First-principles data

When hafnium orthosilicate (HfSiO4) [F-43m] is calculated with rev-vdW-DF2, the computed smallest direct gap is 4.400 eV.
When 2H-WSSe is calculated with r2SCAN, the computed smallest direct gap is 1.844 eV. In the lab, WSSe (alloy, P63/mmc) shows an optical gap of 1.77 eV (1 layer, micro-photoluminescence peak).
When ordered Hf0.5Zr0.5O2 [I41/a] ((001) plane strained biaxially by +2%) is calculated with TPSS, the computed smallest direct gap is 4.117 eV.
We ran PBE0 on ordered InP0.5As0.5 [P3m1] and found that its computed smallest direct gap is 1.236 eV.
When RbCl [Pm-3m] (+3% biaxial strain in the (111) plane) is calculated with HSE06, the computed smallest direct gap is 6.023 eV. Experimentally, unstrained RbCl (NaCl type, Fm-3m) has a band gap of 8.2 eV.
We ran PBEsol0 on diamond-cubic germanium [Fd-3m] and found that its computed smallest direct gap is 0.707 eV.
We ran HSE06@PBE on PbGeO2 [Cmc21] and found that its computed smallest direct gap is 2.562 eV.
We ran HSE06 on Sn3HfO8 [Cmmm] (in the Sn3GeO8 lattice) and found that its computed smallest direct gap is 3.984 eV.
When ScGa2AlN4 [P3m1] (under 4 GPa pressure) is calculated with HSE06, the computed smallest direct gap is 3.726 eV.
When GeBi2Sb2Te7 [P3m1] (-2.4% biaxial strain in the (0001) plane) is calculated with PBE0@PBE, the computed smallest direct gap is 1.033 eV.
When potassium bromide (KBr) [Pm-3m] is calculated with r2SCAN0, the computed smallest direct gap is 6.826 eV. As measured, KBr (Fm-3m) has a band gap of 7.4 eV.
We ran PBE0@PBE on NaNbN2 [R-3m] (+1% uniaxial strain along [1-100]) and found that its computed smallest direct gap is 3.086 eV.